r²SCAN+rVV10 run on AgAlTe2 (P41212) finished: magnetic moment = 0.0 μB per atom
the RPA on formation and cohesion (on PBEsol's orbitals) run on LaAuGe (lanthanum gold germanide) (P6_3mc) finished: formation energy by the RPA = -0.88 eV per atom
DFT (PBE) run on Li2SrTe2 (lithium strontium telluride) (I4/mmm) finished: formation energy = -1.2 eV per atom
DFT (PBE) run on MnAlSi (manganese aluminum silicide) (Amm2) finished: volume = 12 Å³ per atom
r2SCAN meta-GGA run on LiNdO2 (Pmmn) (remark: 4f moments left out) finished: magnetic moment = 0.0 μB per atom
HSE06 hybrid DFT run on double perovskite Ba2PrTaO6 (C2/m) (remark: 4f levels left out) finished: calculated least direct gap = 5.25 eV
r²SCAN+rVV10 run on 3R-CaSi2 (R-3m) finished: density = 2.39 g/cm³, energy above competing phases = -13 meV/atom, cohesive energy = 4.39 eV/atom, states at Fermi level = 0.22 per eV per atom; vs experiment: CaSi2 (C12, R-3m): density = 2.5 g/cm³
DFT (PBE) run on Th2Ir3Si5 (Ibam) finished: volume = 17 Å³ per atom
r2SCAN meta-GGA run on Rb2Hg5S6 (rubidium mercury sulfide) (F222) finished: formation energy = -0.5 eV per atom
r²SCAN+D4 run on BiCl3 (bismuth chloride) (P-1) finished: volume = 29 Å³ per atom; vs experiment: BiCl3 (Pna21): volume = 27.58 Å³/atom (diffraction)
HSE06 hybrid DFT run on Rb2NiP2 (I4/m) finished: calculated least direct gap = 0.80 eV
r²SCAN+rVV10 run on NbNBr (R-3m) finished: volume = 17 Å³ per atom
DFT (PBE) run on CuTaS3 (copper tantalum sulfide) (Pnma) finished: density = 5.58 g/cm³, energy above competing phases = -15 meV/atom, cohesive energy = 4.95 eV/atom
r2SCAN meta-GGA run on MnFe3B (manganese iron boride) (Cmcm) finished: formation energy = -0.2 eV per atom
HSE06 hybrid DFT run on KCuH2 (I4/mcm) finished: calculated band gap = 1.3 eV
r²SCANh run on PbThO3 (lead thorium oxide) (P4/nmm) finished: formation energy = -3.0 eV per atom
DD-r²SCANH run on BeCO3 (Ama2) finished: calculated band gap = 10.9 eV
HSE06 hybrid DFT run on CaCuOF (P4/nmm) finished: calculated least direct gap = 1.54 eV
PET-OMat, quasi-harmonic to first order, on a structure that the potential relaxed and DFT didn't run on Na13Ca2U2P3 (sodium calcium uranium phosphide) (R-3m) finished: mean linear thermal expansion at 300 K by a learned potential = 39.9 10⁻⁶/K, mean Grüneisen parameter at 300 K by a learned potential = 1.10, thermal pressure coefficient at 300 K by a learned potential = 1.27 MPa/K, thermal expansion along a at 300 K by a learned potential = 35.4 10⁻⁶/K, thermal expansion along b at 300 K by a learned potential = 35.4 10⁻⁶/K, thermal expansion along c at 300 K by a learned potential = 48.9 10⁻⁶/K
r2SCAN meta-GGA run on BaIn2P2 (barium indium phosphide) (P6_3/mmc) finished: magnetic moment = 0.0 μB per atom
DFT (PBE) run on RbNbF6 (rubidium niobium fluoride) (Cmcm) finished: density = 1.97 g/cm³, energy above competing phases = 11 meV/atom, cohesive energy = 5.01 eV/atom
HSE06+D3 run on Pt2SBr2 (I-4m2) finished: energy above competing phases = -11 meV/atom
r2SCAN meta-GGA run on VIrSi (vanadium iridium silicide) (F-43m) finished: calculated least direct gap = 1.24 eV
r²SCAN+U run on CoFe3O6 (cobalt iron oxide) (Pc) finished: formation energy = -1.5 eV per atom
HSE06 hybrid DFT run on Rb2HgBr4 (P21/m) finished: calculated least direct gap = 3.39 eV
r2SCAN meta-GGA run on ZrTiBe4 intermetallic (F-43m) finished: largest atomic moment = 1.14 μB, magnetisation = 0.38 T, size of the spin polarisation at Fermi level = 39 %, lead of parallel spins over the best other order = 39 meV per magnetic atom
r2SCAN meta-GGA run on orthorhombic BaCl2 (Pnma) finished: volume = 30 Å³ per atom; vs experiment: volume = 29.24 Å³/atom (diffraction)
r2SCAN meta-GGA run on Zr3FeAl3Si2 (P-62m) finished: magnetic moment = 0.0 μB per atom
DFT (PBE) run on AgSe3S6 (C2) finished: density = 2.69 g/cm³, energy above competing phases = 45 meV/atom, cohesive energy = 2.84 eV/atom
r2SCAN meta-GGA run on LuZn3 intermetallic (Cmcm) finished: bulk modulus = 86 GPa
DFT (PBE) run on Sm2Rh4InPb intermetallic (P4/mmm) finished: volume = 19 Å³ per atom
r2SCAN meta-GGA run on Ba2Rh9Cd2Zn6 intermetallic (R-3m) finished: volume = 17 Å³ per atom